B19 PtV by v2-sregTM => calculated band gap 0.0 eV
trigonal Al9TiY2 (P-3m1, No. 164) by r2SCAN => average volume per atom 18 Å3/atom
tetragonal Sn3InAu2 (P-4m2, No. 115) by MS2 => average volume per atom 24 Å3/atom
HfMnCoRh (F-43m) by LDA => E_form -0.3 eV per atom
orthorhombic Sc4Se5S (Fdd2, No. 43) by LDA => hole eff. mass (directional harmonic avg.) 0.306 m_0
CaAuP (P63/mmc) by PET-MAD-S 1.6 (machine-learned potential) => average volume per atom 21 Å3/atom [observed: volume 20.47 Å³/atom (diffraction)]
rhombohedral LuH2Br (R-3m, No. 166) by r2SCAN+D3(BJ) (remark: without LO-TO splitting) => ω_max(Γ) 1314 1/cm
monoclinic AuInAs2 (P2/m, No. 10) by r2SCAN (remark: doubtful) => average Fermi velocity 6.629 10⁵ m/s
L21 Co2FeGe by WC => mean density of states in a window of roughly ±0.2 eV centred on EF 1.132 states/eV per atom, average Fermi velocity 2.095 10⁵ m/s, spin polarisation of the electronic states near the Fermi level -66.36 %, maximum local spin moment 2.814 Bohr magnetons
cubic palladium ditelluride (Pa-3, No. 205) by r2SCAN => average volume per atom 25 Å3/atom [observed: PdTe2 (P-3m1): volume 23.90 Å³/atom (113 K, diffraction)]
LaAuSi (P63/mmc) by HSE06 => mean density of states in a window of roughly ±0.2 eV centred on EF 0.353 states/eV per atom
Ge4SSeTe2 (R3m) by r2SCAN => calculated band gap 0.4 eV